First-principles data

Zn2In2O5 (P6_3/mmc), +1% biaxial strain in the (0001) plane
functional: DFT-PBEsol
energy relative to the unstrained cell: 2.151 meV/atom
mean in-plane stress, positive in tension: 2.833 GPa

chalcopyrite copper gallium disulfide (I-42d), started as I-42d
functional: PET-OMat-S (machine-learned potential)
volume: 19.1 Å³/atom
measured: volume 18.72 Å³/atom (diffraction)